Simulation summary

With PET-OMat-S (machine-learned potential), we obtain for GaSb a cell volume per atom of 30.0 Å³/atom. With DFT (PBEsol), we obtain for SiO₂ (Ibam) (uniaxial strain ε = -1.2% along [100]) a cell volume per atom of 13.2 Å³/atom. In experiments on unstrained SiO2 (P3221), the volume is 12.56 Å³/atom (diffraction).